{"compound": "Ba-122 (BaFe₂As₂)", "measured": "volume = 20.43 Å³/atom (293 K, diffraction)", "method": "PBEsol", "atomic volume [A^3/atom]": 19.0}
{"compound": "2H-SnS₂", "method": "r²SCAN+D3(BJ)-ATM", "atomic volume [A^3/atom]": 23.2}
{"compound": "MoP", "space_group": "P-6m2", "measured": "volume = 14.35 Å³/atom (diffraction)", "method": "PBE", "atomic volume [A^3/atom]": 14.6}
{"compound": "tetragonal KAlF₄", "space_group": "No. 119", "measured": "KAlF4 (P4/mbm): volume = 13.06 Å³/atom (diffraction)", "method": "SevenNet-l3i5+D3(BJ) (machine-learned potential)", "atomic volume [A^3/atom]": 15.6}
{"compound": "orthorhombic ordered Hf₀.₅Ti₀.₅VO₄", "space_group": "No. 21", "method": "PBEsol", "atomic volume [A^3/atom]": 11.6}
{"compound": "monoclinic ordered Hf₀.₅Ti₀.₅NBr₀.₂₅Cl₀.₇₅", "space_group": "No. 6", "method": "PBE+D3(BJ)", "atomic volume [A^3/atom]": 18.5}
{"compound": "orthorhombic CrGeTe₂", "space_group": "No. 58", "method": "PBEsol", "atomic volume [A^3/atom]": 24.2}
{"compound": "cubic ordered InAs₀.₂₅P₀.₇₅", "space_group": "No. 215", "method": "PET-MAD-S 1.6 (machine-learned potential)", "atomic volume [A^3/atom]": 26.4}